Within PBE, MgCdSSe (P3m1) (-2.4% biaxial strain in the (10-10) plane) is found to have a lowest optical phonon at the zone centre (negative if imaginary) of 55.15 cm⁻¹, a mean electronic relative permittivity of 5.444 and a long-wavelength refractive index (mean over directions) of 2.333.
Within PBEsol, WS3 (tungsten trisulfide) (P4/ncc, no. 130) (at 6 gigapascals) is found to have a calculated band gap of 0.0 eV.
Within PBEsol, ruthenium platinum nickel germanide (Ru2PtNiGe4) (Pm, no. 6) (+2% uniaxial deformation along [100], cell otherwise fixed) is found to have a mean distance to the nearest neighbour of 2.445 Å, a shortest distance from Pt to its first shell of neighbours of 2.484 Å and a longest distance from Pt to its first shell of neighbours of 3.206 Å.
Within PBEsol, the Fe-Ni compound FeNi2 (I4/mmm, no. 139) is found to have a magnetic moment of 1.2 μB/atom. Experimentally, FeNi2 (alloy, Fm-3m) has a saturation moment per atom of 1.444 μB (2 K, SQUID).
Within PBEsol, zirconium rhodium aluminum antimonide (Zr2Rh4AlSb) (R-3m, no. 166) (remark: without LO-TO splitting) is found to have a highest zone-center phonon of 337 cm-1.
BaMg2P2 (P-3m1) (+2.4% biaxial strain in the (10-10) plane) was studied in PBE, where its lattice constant c equals 7.802 Å, its density equals 3.133 g/cm³, its mean distance to the nearest neighbour equals 2.773 Å, its shortest distance from P to its first shell of neighbours equals 2.637 Å, its longest distance from P to its first shell of neighbours equals 2.675 Å and its strain normal to the (10-10) plane equals -1.346 %. When unstrained BaMg2P2 (P-3m1) is measured, c = 7.58 Å (powder, Guinier X-ray diffraction).
Al4SbPS3 (P-6m2) was studied in r2SCAN, where its volume equals 21 Å³/atom.
Within WC, magnesium cadmium zinc oxide (Mg2CdZnO4) (P3m1, no. 156) is found to have a volume of 13 Å³/atom.
InFeO3 (Pm-3m) was studied in PBE, where its calculated band gap equals 0.0 eV.
Within AM05, defect chalcopyrite HgIn2Te4 is found to have a calculated band gap of 0.6 eV. Experiment gives HgIn2Te4 (I-4) a band gap of 0.86 eV (defect chalcopyrite (uncertain), 298 K).
Within PBEsol, gallium indium nitride (Ga4InN5) (R-3m, no. 166) is found to have a volume of 10 Å³/atom.
zinc-blende gallium phosphide (+2% uniaxial deformation along [110], cell otherwise fixed) was studied in PET-OMat-S (machine-learned potential), where its energy relative to the unstrained cell equals 3.663 meV/atom and its uniaxial stress, positive in tension equals 2.786 GPa.
ZrTiBr3Cl3 (P31m) was studied in PBE (remark: doubtful: it includes the strain energy of another functional's geometry), where its formation energy equals -1.6 eV/atom.
Within PBE, C2N2NbTa3 (P3m1, no. 156) (uniaxial [0001] strain of +2%) is found to have a density of states within about 0.2 eV of the Fermi level of 0.588 states/eV per atom, an energy relative to the unstrained cell of 3.919 meV/atom and a uniaxial stress, positive in tension of 4.801 GPa.
gallium aluminum oxide (GaAlO3) (R3c, no. 161) (uniaxial [1-100] strain of +1%) was studied in HSE06, where its calculated band gap equals 5.7 eV. In experiments on GaAlO3 (alloy, R-3c), the band gap is 6.45 eV (film, XPS energy-loss onset).
Within PBEsol, the Fe-Ni compound Fe3Ni2 (P4/mmm, no. 123) ((001) in-plane biaxial strain of +1%) is found to have a volume of 11 Å³/atom.
Within MACE-MPA-0 (machine-learned potential), ruthenium cobalt silicide (RuCo2Si6) (P-3m1, no. 164) is found to have a bulk modulus of 173 GPa.
niobium tin sulfide (NbSnS4) (C2/m, no. 12) was studied in MACE-MPA-0 (machine-learned potential) (remark: doubtful: it includes the strain energy of another functional's geometry), where its formation energy equals -0.6 eV/atom.
hafnium zirconium titanium oxide (HfZrTi2O8) (I-4, no. 82) was studied in r2SCAN (remark: doubtful: it includes the strain energy of another functional's geometry), where its formation energy equals -3.6 eV/atom.
scandium indium aluminum nitride (Sc4InAlN6) (C2/m, no. 12) (+2% uniaxial deformation along [001], cell otherwise fixed) was studied in PBE, where its energy relative to the unstrained cell equals 5.472 meV/atom and its uniaxial stress, positive in tension equals 7.635 GPa.
ZrTiS4 (P-4m2) (at 4 GPa) was studied in GFN1-xTB (tight binding), where its volume equals 18 Å³/atom.
Within rVV10, CNTaV (Pmm2, no. 25) is found to have a calculated band gap of 0.0 eV.
GeSi7 (Pmm2) (+3% shear strain between [100] and [010]) was studied in Tersoff (force field), where its energy relative to the unstrained cell equals 2.033 meV/atom and its shear stress equals 1.067 GPa.
Within PET-MAD-S 1.6 (machine-learned potential), delafossite copper indium oxide ((10-10) in-plane biaxial strain of +1.6%, no out-of-plane cell relaxation) is found to have an energy relative to the unstrained cell of 7.450 meV/atom and a mean in-plane stress, positive in tension of 5.280 GPa.